Computed values

With r²SCAN, we obtain for Hf3Ge3N8 [R-3m] a mean atomic volume of 12 Å³ per atom.
When GeS (Pnma) is measured, the volume is 20.48 Å³/atom (diffraction). Calculations on rock-salt GeS [Fm-3m] with SevenNet-0 (machine-learned potential) yield a mean atomic volume of 20 Å³ per atom.
Calculations on CrSBr [Pmmn] with LDA yield a mean atomic volume of 21 Å³ per atom.
Calculations on ordered Si0.5Ge0.5 [Pmma] (+3.6% uniaxial strain along [001]) with GFN1-xTB (tight binding) yield a mean atomic volume of 23 Å³ per atom.
Experimentally, BiSbO4 (C2/c) has a volume of 12.86 Å³/atom (293 K, diffraction). Calculations on BiSbO4 [Cmmm] with LDA yield a mean atomic volume of 14 Å³ per atom.
Calculations on ordered Ge0.5Si0.5O2 [P21/c] with MACE-MPA-0 (machine-learned potential) yield a mean atomic volume of 9 Å³ per atom.
Calculations on Ni6Ge2P [P-62m] (at 4 GPa) with PBEsol yield a mean atomic volume of 11 Å³ per atom.
With SevenNet-0 (machine-learned potential), we obtain for Co7Ge4 [P-6m2] (+1.5% biaxial strain in the (0001) plane) a mean atomic volume of 13 Å³ per atom.
In experiments on NiRbCl3 (P63/mmc), the volume is 24.74 Å³/atom (diffraction). Calculations on hexagonal perovskite NiRbCl3 with SevenNet-l3i5 (machine-learned potential) yield a mean atomic volume of 26 Å³ per atom.
When BP (F-43m) is measured, the volume is 11.77 Å³/atom (diffraction). With SevenNet-l3i5 (machine-learned potential), we obtain for BP [P-6m2] (remark: doubtful: it relaxed to a cell whose proportions differ from the given one's by over 8%) a mean atomic volume of 11 Å³ per atom.
With revPBE, we obtain for Al2CoCu [P4/mmm] a mean atomic volume of 13 Å³ per atom.
With PET-OMat-S (machine-learned potential), we obtain for Ru2CoNiAl4 [R-3m] (+3.6% uniaxial strain along [0001]) a mean atomic volume of 13 Å³ per atom.
Calculations on Ni4TiSiO8 [F-43m] (+0.8% uniaxial strain along [001]) with SevenNet-l3i5 (machine-learned potential) yield a mean atomic volume of 10 Å³ per atom.
Calculations on MgBa2Cl6 [P-3m1] with PBE yield a mean atomic volume of 30 Å³ per atom.
With GFN1-xTB (tight binding), we obtain for AlIn2P3 [P3m1] a mean atomic volume of 25 Å³ per atom.
Calculations on BaVCr2O7 [Pmmn] with PBE+U yield a mean atomic volume of 16 Å³ per atom.
Calculations on ε-InSe [P-6m2] with optB88-vdW yield a mean atomic volume of 31 Å³ per atom.
With PBE, we obtain for Zn5Cu4Ni [P4/mmm] (+1.6% biaxial strain in the (001) plane) a mean atomic volume of 13 Å³ per atom.
In experiments on unstrained GaCuSe2 (I-42d), the volume is 21.76 Å³/atom (293 K, diffraction). With LDA, we obtain for chalcopyrite GaCuSe2 (+1.6% biaxial strain in the (001) plane) a mean atomic volume of 21 Å³ per atom.
With LDA, we obtain for MgPbSeTe [P3m1] a mean atomic volume of 33 Å³ per atom.
With PBE, we obtain for Nb2MgLi2O7 [I4/mmm] a mean atomic volume of 12 Å³ per atom.
With PBEsol, we obtain for MoNiBa2Se6 [Fm-3m] (at 1.5 GPa) a mean atomic volume of 23 Å³ per atom.
Calculations on Sn3Hf3N8 [R-3m] (+2% biaxial strain in the (11-20) plane) with PET-MAD-S 1.6 (machine-learned potential) yield a mean atomic volume of 13 Å³ per atom.
Calculations on CuRh [Cmmm] (at 12 GPa) with r²SCAN yield a mean atomic volume of 12 Å³ per atom.
Calculations on phenacite-type Ge3N4 with PW91 yield a mean atomic volume of 13 Å³ per atom.
With PBEsol, we obtain for AlIn2As2Sb [Imm2] (-1.2% biaxial strain in the (010) plane) a mean atomic volume of 28 Å³ per atom.
Calculations on YRbOSe [Pmm2] with PBE yield a mean atomic volume of 31 Å³ per atom.
Calculations on Zn6TeSe5 [R32] with PBE yield a mean atomic volume of 21 Å³ per atom.
With PBE+U, we obtain for Mn2Y3Sb3O14 [R-3m] a mean atomic volume of 13 Å³ per atom.
Calculations on AlBNP [P-6m2] with LDA yield a mean atomic volume of 14 Å³ per atom.
Calculations on Ni3Pt2Fe5 [P2/m] (at 8 GPa) with PBEsol yield a mean atomic volume of 12 Å³ per atom.
Calculations on Mn2K2Rb2O5 [P21/c] with PBE+U yield a mean atomic volume of 19 Å³ per atom.